First-principles data

| Compound | Space group | Case | measured | Theory | Remark | Result |
|---|---|---|---|---|---|---|
| MnFeGa2F10 | C2/m | -3% biaxial strain in the (001) plane | - | DFT-PBE | - | lattice parameter a 9.765 Å; unit-cell parameter b 3.674 Å; lattice parameter c 10.34 Å; mass density 3.999 g/cm^3; average distance from each atom to its closest neighbor 1.905 Å; minimum first-shell distance around Fe 1.925 Å |
| Ce₂TaPO₈ | Cm, monoclinic | - | - | PBEsol0 | - | magnetic moment per atom 0.17 μB per atom |
| HfSnS₄ | P2/m, monoclinic | +3% biaxial strain in the (100) plane | - | r²SCAN+rVV10 | doubtful: the gap is so narrow that the bands may be crossed or inverted | calculated smallest direct gap 0.618 eV |
| CrN | I4/mmm | - | CrN (orthorhombic antiferromagnetic, Pnma): ordered moment = 2.36 μB (for Cr, neutron diffraction) | r²SCAN+rVV10 | - | highest spin magnetic moment among all atomic sites 2.534 μB |
| CdSnGe₂O₇ | C2, monoclinic | +2% uniaxial strain along [100], other dimensions held | - | DFT (r2SCAN) | - | average distance from each atom to its closest neighbor 1.823 Å; minimum first-shell distance around O 1.743 Å; longest O–neighbour distance in the first coordination sphere 1.772 Å |
| TiTa₂IrCo₈ | Cm, monoclinic | - | - | RPBE | - | density of states N(E) averaged over approximately EF ± 0.4 eV 1.153 states/eV per atom |
| YNbO₄ | P4̄m2, tetragonal | at 16 GPa | - | DFT-PBE | doubtful | hole effective mass (harmonic mean over directions) 1.385 m0 |
| NiMg | Pm3̄m, cubic | - | - | MACE-MPA-0 (machine-learned potential) | - | volume per atom 14.2 Å³/atom |
| β-Ti₃Au | Pm3̄n, cubic | -1% biaxial strain in the (001) plane | - | DFT (r2SCAN) | - | density of states N(E) averaged over approximately EF ± 0.2 eV 0.881 states/eV per atom; strain energy per atom 3.710 meV/atom; mean in-plane normal stress in the tension-positive convention -3.178 GPa |
| ordered Sn₀.₀₆₂₅Ge₀.₀₆₂₅Si₀.₈₇₅ | P4̄2m, tetragonal | - | - | PET-OMAD-S (machine-learned potential) | - | Voigt–Reuss–Hill shear modulus 45.37 GPa; Young's modulus E in the Hill approximation 114.9 GPa; elastic tensor component C11 125.8 GPa; elastic tensor component C12 60.75 GPa; elastic tensor component C13 59.84 GPa; elastic tensor component C33 126.1 GPa |
| ordered PbS₀.₅Se₀.₅ | P4/mmm, tetragonal | +2.4% biaxial strain in the (110) plane, other dimensions held | unstrained PbS0.5Se0.5 (alloy, Fm-3m): band gap = 0.33 eV (300 K) | hybrid DFT (HSE06) | - | calculated energy band gap 0.66 eV |
| Zr2CSn MAX phase | P63/mmc | - | - | DFT-PBE | - | formation energy -0.84 eV atom⁻¹ |
| GeBi₂Sb₂Te₇ | P3m1, trigonal | - | - | PBE0@PBE | doubtful: the step to a band edge, which was taken from another method's bands, may not hold here | calculated energy band gap 0.89 eV |
| ordered SrHf₀.₅Zr₀.₅O₃ | P4/mmm, tetragonal | on the lattice of Ba2HfZrO6 | - | revPBE | - | electron effective mass 0.53 m0 |
| ordered AlSe₀.₈₇₅S₀.₁₂₅ | Pm, monoclinic | - | - | PET-OMAD-S+D3(BJ) (machine-learned potential) | without LO-TO splitting | highest phonon wavenumber at q = 0 (without LO–TO splitting) 464 1/cm |
| L12 Cu3Ag | Pm-3m | -1% biaxial strain in the (001) plane | - | rVV10 | - | density of states N(E) averaged over approximately EF ± 0.2 eV 0.279 states/eV per atom |